DFT results

When TaCrIr₁₀ in C2/m is calculated with PBEsol+DMFT, the calculated bandgap is 0.0 eV.
When chalcopyrite CuInS2 in I-42d (-2% biaxial strain in the (100) plane) is calculated with DFT-PBEsol, the volume is 20 Å^3/atom. In experiments on unstrained CuInS2 (I-42d), the volume is 21.20 Å³/atom (diffraction).
When calcite-type cadmium carbonate (at 6 GPa) is calculated with TASK, the calculated direct gap Eg,dir is 5.840 eV.
We ran WC on BiMoN₃ in Cmcm (-3% biaxial strain in the (001) plane) (remark: doubtful: the gap is so narrow that the bands may be crossed or inverted) and found that its calculated direct gap Eg,dir is 0.779 eV.
We ran DFT-r2SCAN on LaAl2Ge2 in P-3m1 and found that its volume is 22 Å^3/atom. When it is measured, the volume is 22.43 Å³/atom (diffraction).
When HP3-silicon disulfide is calculated with DFT-PBEsol, the directionally averaged lattice thermal conductivity κL at 300 K is 10.43 W m-1 K-1, the phonon thermal conductivity κph in the plane normal to c at 300 K is 9.423 W m-1 K-1 and the mean phonon thermal conductivity κph at 300 K, excluding phonon-isotope scattering is 10.59 W m-1 K-1.
We ran mBJ on SnSi4C5 in I-4m2 (remark: doubtful) and found that its mh* (harmonic average over directions) is 0.594 m0.
We ran DFT-r2SCAN on YCd2AsO6 in R3 and found that its ΔEf is -2.0 eV/atom.
We ran DFT-r2SCAN on Ag₂CdSiSe₂Te₂ in C2 (remark: doubtful) and found that its mean clamped-ion dielectric constant is 8.236 and its direction-averaged n(0) is 2.870.
When SrPb₃S₄ in Cmmm is calculated with DFT-r2SCAN, the unit-cell parameter a is 8.486 Å, the unit cell dimension b is 11.99 Å, the lattice constant c is 4.239 Å, the theoretical density is 6.447 g/cm^3 and the average nearest-neighbour interatomic distance is 2.994 Å.
We ran DFT-HSE06 on Sr₃GeO₄ in Amm2 and found that its theoretical density is 5.074 g/cm^3, its average nearest-neighbour interatomic distance is 2.258 Å, its unit-cell parameter a is 5.003 Å, its unit cell dimension b is 7.339 Å, its lattice constant c is 7.121 Å and its average Ge-site bond length (6 nearest neighbors) is 2.540 Å.
When InAl5N4As2 in R3 (+2.4% biaxial strain in the (0001) plane) is calculated with DFT (LDA), the calculated direct gap Eg,dir is 1.340 eV.
When Nb₇Au in P4/mmm is calculated with SG4, the volume is 17 Å^3/atom.
We ran DFT-PBEsol on VMoIrRh in Pmmm and found that its volume is 14 Å^3/atom.
We ran PET-OMAD-S (machine-learned potential) on gallium(III) nitride in P6₃/mmc and found that its volume is 10 Å^3/atom. When GaN (P63mc) is measured, the volume is 11.52 Å³/atom (diffraction).
We ran HSE12 on SrAg₄ in I4/mmm and found that its average DOS within approximately ±0.2 eV of the Fermi level is 0.274 states/eV per atom.